At the r²SCAN level, Ca5Pt4 [C2/m, monoclinic] (ε_biax = +2.25% in the (001) plane, all other strains zero) shows a strain energy per atom of 9.808 meV atom⁻¹ and an average of the two in-plane principal stresses (tension taken as positive) of 2.855 GPa. At the r2SCAN+D3(BJ) level, C6H14Fe2N4O4Te2 [P-1] shows a hole effective mass (harmonic mean over directions) of 1.732 m_0. According to HSE, BaNiPb2 [Cmcm, orthorhombic] (+1% [100] uniaxial strain) has a N(E) within ~0.2 eV of E_F of 0.515 states/eV per atom, a strain energy per atom of 0.497 meV atom⁻¹ and a longitudinal stress in uniaxial tension (+) or compression (−) of 0.521 GPa. At the PBEsol+D3 level, LuCuHgAs2 [P3m1, trigonal] (remark: doubtful: it includes the strain energy of another functional's geometry) shows a ΔE_f of -0.46 eV per atom. At the r²SCAN level, Nb5MoCo4 [P4/mmm, tetragonal] (ε_biax = -1.5% in the (001) plane, all other strains zero) shows a N(E) within ~0.2 eV of E_F of 1.066 states/eV per atom, a strain energy per atom of 11.76 meV atom⁻¹ and an average of the two in-plane principal stresses (tension taken as positive) of -8.290 GPa. According to r²SCAN, Cd4SnSTe4 [R-3m, rhombohedral] has a theoretical bandgap energy of 0.00 eV. According to GGA-PBEsol, Li3Nb2S11 [C2/c] has a mass per unit volume of 2.597 g cm⁻³, a nearest-neighbor distance averaged over all atoms of 2.209 angstrom, a cell parameter a of 33.09 angstrom, a unit-cell parameter b of 7.676 angstrom, a c lattice constant of 12.03 angstrom and a conventional unit-cell parameter β of 110.6 deg. Measurements on C17H10FN3O2 (P-1) at ambient pressure find a volume of 10.26 Å³/atom (293 K, diffraction). According to r2SCAN+D3(BJ), C17H10FN3O2 [P-1, triclinic] (under 1.5 GPa pressure) has a volume of 8.9 A^3/atom.